{"formula": "CrSn2", "sg": "P6422", "case": "(0001) surface, 7.4 Å film", "xc": "GGA-PBEsol", "average distance from each atom to its closest neighbor [Å]": 2.827, "distance between the top and bottom atomic planes of the slab [Å]": 5.278, "closest atom–atom distance [Å]": 2.716}
{"formula": "VS2", "sg": "R-3m", "case": "sheet, 2 layers", "xc": "PBE+D3(BJ)", "cleavage energy Ecl [J m-2]": 0.59}
{"formula": "rhombohedral ScSbSeTe2", "sg": "R3m", "case": "2D sheet, 3-layer stack", "xc": "PBE+D3(BJ)", "remark": "doubtful", "E_vac − EF [eV]": 5.64}
{"formula": "orthorhombic ordered Sn0.5Si0.5O2", "sg": "Cmmm", "xc": "GGA-PBE", "a-axis length [Å]": 6.328, "unit-cell edge length b [Å]": 6.506, "lattice parameter c [Å]": 2.979, "crystal density [g cm⁻³]": 5.708, "average distance from each atom to its closest neighbor [Å]": 1.854, "mean Si–neighbor distance (6 nearest neighbors) [Å]": 1.846}
{"formula": "4H-stannic sulfide", "case": "2D sheet, 1-layer-thick film", "expt.": "SnS2 (P-3m1): ionisation energy = 6.44 eV (single crystal, 300 K, slight surface contamination, possible band bending, XPS)", "xc": "PBE0@PBE", "E_vac − E_VBM [eV]": 7.69}
{"formula": "tetragonal Y3Si2F", "sg": "P-4m2", "case": "neutral F vacancy (V_F), supercell of 24 atoms", "xc": "GGA-PBE", "DOS within ~0.4 eV of EF [states/eV per atom]": 0.701}
{"formula": "orthorhombic NiRh3Cu2Al2", "sg": "Fmm2", "xc": "PET-OMat-S (machine-learned potential)", "average volume per atom [Å^3/atom]": 13.1}
{"formula": "monoclinic LuScSi2O7", "sg": "C2", "case": "Cl-for-O substitution (Cl_O) (site 3 of 4), on 1 of 21 sublattice sites", "xc": "GGA-PBEsol", "cell spin magnetic moment [μ_B]": 1, "maximum site-projected spin moment [μ_B]": 0.192}
{"formula": "galena (lead monosulfide)", "sg": "Fm-3m", "case": "neutral S vacancy (V_S), 32-atom cell, Pb-rich growth conditions", "xc": "GGA-PBEsol", "E_f [eV]": 0.97}
{"formula": "trigonal ordered GaP0.5Sb0.5", "sg": "P3m1", "case": "Mg-for-Ga substitution (Mg_Ga) (next to 3 P and 1 Sb), on 1 of 18 sublattice sites", "xc": "BLYP", "DOS within ~0.4 eV of EF [states/eV per atom]": 0.110}
{"formula": "orthorhombic MgCd2ZnO4", "sg": "Amm2", "xc": "MACE-MPA-0 (machine-learned potential)", "formation energy from the elements [eV per atom]": -1.62}
{"formula": "orthorhombic TiNiGe2", "sg": "Pmn2_1", "case": "(100) surface plane, film thickness 9.8 Å", "xc": "r2SCAN meta-GGA", "surface energy σ [J m-2]": 1.16}
{"formula": "monoclinic HfVS4", "sg": "P2/m", "case": "2D sheet, 2-layer stack", "xc": "PBE+D3(BJ)", "cleavage energy Ecl [J m-2]": 0.52}
{"formula": "tetragonal hafnium(IV) silicate (HfSiO4)", "sg": "I4_1md", "expt.": "HfSiO4 (amorphous): band gap = 6.0 eV", "xc": "GGA-PBEsol", "computed bandgap [eV]": 3.22}
{"formula": "Cs2O", "sg": "R-3m", "case": "(11-20) surface, 4.3 Å film", "expt.": "bulk Cs2O (R-3m): smallest direct gap = 2.2 eV (powder, 4.2 K, optical absorption)", "xc": "HSE06 hybrid DFT", "computed smallest valence-to-conduction band gap at the same k-point [eV]": 1.482}
{"formula": "ScSbSe2Te", "sg": "R3m", "xc": "SevenNet-l3i5+D3(BJ) (machine-learned potential)", "lowest optical phonon frequency at Γ (imaginary shown as negative) [1/cm]": 46.41}
{"formula": "orthorhombic InGa2As3", "sg": "Imm2", "case": "(100) surface plane, film thickness 4.1 Å", "xc": "HSE06@PBE", "computed smallest valence-to-conduction band gap at the same k-point [eV]": 2.321}
{"formula": "rhombohedral perovskite cesium tribromogermanate", "case": "(11-20) surface plane, film thickness 16.0 Å", "xc": "revPBE", "computed smallest valence-to-conduction band gap at the same k-point [eV]": 2.106}
{"formula": "cubic V4C3N", "sg": "Pm-3m", "case": "neutral N vacancy (Vac_N), 32-atom supercell, referenced to the pure elements", "xc": "MACE-MPA-0 (machine-learned potential)", "E_f [eV]": 0.70}
{"formula": "ferroelectric lithium metaniobate", "sg": "R3c", "case": "neutral Li on the Nb site (Li_Nb), 40-atom supercell, referenced to the pure elements", "xc": "GGA-PBE", "E_f [eV]": 11.87}
{"formula": "TiAl", "sg": "P-6m2", "xc": "GGA-PBE", "DOS within ~0.2 eV of EF [states/eV per atom]": 1.208, "Fermi-surface average of vF [10⁵ m/s]": 3.007}
{"formula": "tetragonal BiSi2TaO8", "sg": "I-4m2", "xc": "GGA-PBE", "me* [m_0]": 1.26}
{"formula": "hexagonal NbReSi", "sg": "P-62m", "case": "(10-10) surface plane, film thickness 17.9 Å", "xc": "GGA-PBE", "surface energy σ [J m-2]": 2.55}
{"formula": "Al2Cu", "sg": "Immm", "case": "(001) surface, 4.1 Å film", "xc": "GGA-PBEsol", "surface energy σ [J m-2]": 1.20}
{"formula": "Ga3P2Sb", "sg": "P3m1", "case": "Cd substituting for Ga (site 3 of 6), 16.7% Cd", "xc": "PBE+D3", "computed energy gap between occupied and unoccupied states [eV]": 0.000}
{"formula": "hexagonal ordered Ta0.5Nb0.5C", "sg": "P-6m2", "case": "(11-20) surface plane, film thickness 3.7 Å", "xc": "revPBE", "DOS within ~0.2 eV of EF [states/eV per atom]": 0.304}
{"formula": "HfZrGe2O8", "sg": "I-4m2", "xc": "SevenNet-l3i5+D3(BJ) (machine-learned potential)", "formation energy from the elements [eV per atom]": -2.61}
{"formula": "TiAg", "sg": "P4/nmm", "expt.": "TiAg (P4/mmm): volume = 17.17 Å³/atom (diffraction)", "xc": "DFT-LDA", "average volume per atom [Å^3/atom]": 16.0}
{"formula": "monoclinic aluminum orthotantalate (AlTaO4)", "sg": "C2/m", "xc": "GGA-PBEsol", "formation energy from the elements [eV per atom]": -2.96}
{"formula": "tetragonal Ba2HfTaO6", "sg": "P4/mmm", "case": "P-for-O substitution (P_O) (next to 1 Hf and 1 Ta), on 1 of 18 sublattice sites", "xc": "DFT-LDA", "remark": "doubtful: it includes the strain energy of another functional's geometry", "substitutional energy [eV]": 6.84}
{"formula": "cubic platinum (Pt)", "sg": "Fm-3m", "case": "(110) surface plane, film thickness 12.5 Å", "xc": "GGA-PBEsol", "average distance from each atom to its closest neighbor [Å]": 2.694, "distance between the top and bottom atomic planes of the slab [Å]": 10.81, "closest atom–atom distance [Å]": 2.668}
{"formula": "HfZr2Ti2N5", "sg": "C2/m", "xc": "SCAN", "DOS within ~0.4 eV of EF [states/eV per atom]": 0.388}